Calculated properties

## K5RbBr6 (space group Cm)
r2SCAN+D4 results
formation energy: -2.08 eV/atom

## ScRuPtSn (space group #119)
vdW-DF3-opt1 results
remark: doubtful: it includes the strain energy of another functional's geometry
formation energy: -0.73 eV/atom

## Sc$_{3}$HfPd$_{4}$ (space group #166)
r2SCAN+SOC results
remark: doubtful: it includes the strain energy of another functional's geometry
formation energy: -0.85 eV/atom

## monoclinic Sn2SeSO10 (space group C2)
DFT-HSE06 results
formation energy: -1.24 eV/atom

## Sr$_{2}$MgSb$_{2}$ (space group #36)
DFT-PBEsol results
formation energy: -0.94 eV/atom

## TaWAu (space group #129)
DFT (LDA) results
remark: doubtful: it includes the strain energy of another functional's geometry
formation energy: -0.05 eV/atom

## MgYLuNi$_{9}$ (space group #160)
DFT-HSE06 results
formation energy: -0.38 eV/atom

## SrMgPdAg (space group #160)
SevenNet-l3i5 (machine-learned potential) results
formation energy: -0.44 eV/atom

## LaSc$_{2}$Ga$_{2}$ (space group #139)
rMS-RPBEl results
remark: doubtful: it includes the strain energy of another functional's geometry
formation energy: -0.52 eV/atom

## PtSe$_{2}$ (platinum diselenide) (space group #166)
rVV10 results
formation energy: -0.34 eV/atom

## OsRuAl4 (space group Pmc21)
DFT-r2SCAN results
formation energy: -0.59 eV/atom

## RuCo4Al5 (space group P4/mmm)
DFT-HSE06 results
remark: doubtful: it includes the strain energy of another functional's geometry
formation energy: -0.53 eV/atom

## Y$_{4}$Ag$_{2}$ZnAl (space group #166)
DFT-PBEsol results
formation energy: -0.35 eV/atom

## InGa4P4As (space group Cm)
DFT-HSE06 results
formation energy: -0.46 eV/atom

## Na$_{2}$Fe$_{2}$OSe$_{2}$ (space group #139)
DFT-HSE06 results
remark: doubtful: it includes the strain energy of another functional's geometry
formation energy: -1.17 eV/atom

## Y$_{4}$Ag$_{4}$Se$_{3}$STe$_{4}$ (space group #6)
DFT-HSE06 results
formation energy: -1.30 eV/atom

## TiNi$_{3}$ (space group #139)
MACE-MPA-0 (machine-learned potential) results
formation energy: -0.41 eV/atom
measured: TiNi3 (P63/mmc): formation enthalpy -168.8 kJ/mol (298 K, direct synthesis calorimetry)

## Hf$_{4}$NbC$_{2}$N$_{3}$ (space group #107)
optPBE-vdW results
remark: doubtful: it includes the strain energy of another functional's geometry
formation energy: -1.48 eV/atom

## Sn$_{2}$SbTe$_{3}$Se (space group #5)
DFT-r2SCAN results
formation energy: -0.17 eV/atom

## Sc$_{3}$Au$_{2}$Zn$_{4}$ (space group #12)
r2SCAN+SOC results
formation energy: -0.61 eV/atom

## ScBiSb$_{2}$S$_{6}$ (space group #8)
HSE06+D3(BJ) results
remark: doubtful: it includes the strain energy of another functional's geometry
formation energy: -0.76 eV/atom

## ordered CoSn$_{0.5}$Ge$_{0.5}$ (space group #14)
DFT (LDA) results
remark: doubtful: it includes the strain energy of another functional's geometry
formation energy: -0.24 eV/atom

## Ti5Ru4Pd (space group P4/mmm)
DFT-HSE06 results
remark: doubtful: it includes the strain energy of another functional's geometry
formation energy: -0.89 eV/atom

## Bi$_{2}$Sb$_{2}$As$_{3}$P (space group #8)
MACE-MPA-0 (machine-learned potential) results
formation energy: 0.01 eV/atom